Compound, Symmetry, System, experimental value, Theory, Remark, Result
Ga2CS, I-42d, -, -, GGA-PBEsol, -, calculated Eg (direct) 1.608 eV
SnNiAg2, P4/mmm, -, -, r²SCAN, -, D(E) averaged from about 0.2 eV below to about 0.2 eV above EF 0.454 states/eV per atom; average Fermi velocity 7.297 10⁵ m/s; directionally averaged bare plasma frequency 6.707 eV; in-plane Drude plasma frequency 7.041 eV; intraband plasma frequency ωp (E ∥ c) 5.984 eV; ρ × λ (directional average) 9.044 10⁻¹⁶ Ω m²
TlCdCsF4, I4mm, keeping the CsMgTlF4 lattice, -, PET-MAD-S 1.6 (machine-learned potential), without LO-TO splitting, highest optical phonon frequency at Γ 637 cm-1
antifluorite K2S, -, +2% [111] uniaxial strain, -, GGA-PBEsol, -, "wavenumber of the lowest-lying optical phonon at the Brillouin zone centre (negative if imaginary) 124.9 cm-1; lattice thermal conductivity at 300 K, averaged over x, y and z 3.323 W/m·K; κL (⊥ c, 300 K) 3.401 W/m·K; phonon thermal conductivity along the c-axis at 300 K 3.167 W/m·K; orientation-averaged phonon thermal conductivity at 300 K for isotopically pure material 3.345 W/m·K"
Cd2ZnSeTe2, P3m1, -, -, LDA, without LO-TO splitting, highest optical phonon frequency at Γ 192 cm-1
NbW3, Immm, at 2 GPa, -, r²SCAN, -, atomic volume 16 Å³ per atom
Ba3Cu2Cd2As4, P-3m1, -, -, MACE-MPA-0 (machine-learned potential), -, C44 27.00 GPa; Hill-averaged Poisson ratio 0.265; polycrystalline P-wave velocity 3.786 km s⁻¹; polycrystalline shear wave velocity 2.140 km s⁻¹; elastic-constant Debye temperature TD 236.4 K
SnAuMg4, I422, -, -, HSE06, -, D(E) averaged from about 0.2 eV below to about 0.2 eV above EF 0.297 states/eV per atom
GaIn5As6, C222, -, -, PET-MAD-S 1.6 (machine-learned potential), -, "wavenumber of the lowest-lying optical phonon at the Brillouin zone centre (negative if imaginary) 53.74 cm-1; lattice thermal conductivity at 300 K, averaged over x, y and z 14.60 W/m·K; orientation-averaged phonon thermal conductivity at 300 K for isotopically pure material 14.62 W/m·K"
KLiB2O4, I-4, -, -, GGA-PBEsol, doubtful: the cell and its end members may not have kept one structure, mixing energy relative to KBO2 and LiBO2 in the I-42d structure 151.5 meV/atom
SrBaNa2P2, P-4m2, -, -, r2SCAN+D3(BJ), -, formation energy -1.0 eV per atom
ZnMg3O4, C2/m, -0.75% (100) biaxial strain, -, r²SCAN, -, "lattice thermal conductivity at 300 K, averaged over x, y and z 17.25 W/m·K; orientation-averaged phonon thermal conductivity at 300 K for isotopically pure material 18.05 W/m·K"
Al2Ga3N4P, Cm, -, -, WC, -, calculated band gap Eg 0.4 eV
Ag2NiLa3, P4/mmm, -, -, r²SCAN, -, calculated band gap Eg 0.0 eV
IrLi, P-6m2, -, -, GGA-PBEsol, -, D(E) averaged from about 0.2 eV below to about 0.2 eV above EF 0.636 states/eV per atom; directionally averaged bare plasma frequency 7.093 eV; in-plane Drude plasma frequency 8.679 eV; intraband plasma frequency ωp (E ∥ c) 0.515 eV; ρ × λ (directional average) 7.936 10⁻¹⁶ Ω m²; ρλ perpendicular to the c-axis 5.307 10⁻¹⁶ Ω m²
Ba2Sr2Zn, P4/mmm, -, -, LDA, -, formation energy 0.0 eV per atom
NaHClBr, Cm, -0.75% biaxial strain in the (100) plane, -, r²SCAN, -, static dielectric constant κ 7
Ag2Au2CaBa, P-3m1, pressurized to 2 GPa, -, r²SCAN, -, D(E) averaged from about 0.2 eV below to about 0.2 eV above EF 0.286 states/eV per atom
Pt3NiW, Cm, -, -, GGA-PBEsol, -, D(E) averaged from about 0.4 eV below to about 0.4 eV above EF 0.905 states/eV per atom; Hill-averaged shear modulus GH 118.6 GPa; polycrystalline Young's modulus (Hill) 313.9 GPa; largest normal-mode wavenumber at the simulation cell's Brillouin-zone center 209.1 cm-1; mixing energy relative to WNi4 and WPt4 in the I4/m structure -25.33 meV/atom; Hill-averaged Poisson ratio 0.323
Al3WHf2, R-3m, -1.5% [0001] uniaxial strain, -, AM05, -, D(E) averaged from about 0.2 eV below to about 0.2 eV above EF 0.653 states/eV per atom; strain energy Es 2.971 meV/atom; axial stress under uniaxial loading (tensile positive) -3.709 GPa
GeSi9, Imm2, keeping the SnSi9 lattice, -, HSE06, -, calculated band gap Eg 1.2 eV
Sn2Cu2Ni3Co, Fmmm, -, -, MACE-MPA-0 (machine-learned potential), -, K0 143 GPa
KAlSnO4, I-4, -, -, PBEsol+D3(BJ), -, CBM effective mass 0.49 m₀
TiCu2Al, Fm-3m, -, -, LDA, -, D(E) averaged from about 0.2 eV below to about 0.2 eV above EF 0.405 states/eV per atom; average Fermi velocity 5.147 10⁵ m/s
ZnMg3Ge8, R-3m, -, -, GGA-PBEsol, -, C33 83.87 GPa; C44 18.84 GPa; Hill-averaged Poisson ratio 0.304; polycrystalline P-wave velocity 4.293 km s⁻¹; polycrystalline shear wave velocity 2.277 km s⁻¹; elastic-constant Debye temperature TD 277.5 K
Sn2Sc2Te5, P-3m1, -, -, r²SCAN, -, calculated band gap Eg 0.2 eV
AuBa2As, Fm-3m, -, -, vdW-DF2, -, atomic volume 35 Å³ per atom
cubic Sr2Si, Fm-3m, -, Sr2Si (Pnma): volume 33.35 Å³/atom (diffraction), vdW-DF-cx, -, atomic volume 36 Å³ per atom
AlAg8, I4/mmm, -1.5% (110) biaxial strain, -, r²SCAN, -, "D(E) averaged from about 0.2 eV below to about 0.2 eV above EF 0.260 states/eV per atom; strain energy Es 2.288 meV/atom; average in-plane normal stress (+ tensile, − compressive) -1.484 GPa"
Ga5N2AsSb2, R3m, -, -, HISS, -, D(E) averaged from about 0.2 eV below to about 0.2 eV above EF 0.102 states/eV per atom
LiNi2P2, I4/mmm, -, -, r²SCAN, -, D(E) averaged from about 0.2 eV below to about 0.2 eV above EF 0.494 states/eV per atom
Pb2BaBr5Cl, Cm, -, -, GGA-PBEsol, -, elastic-constant Debye temperature TD 117.9 K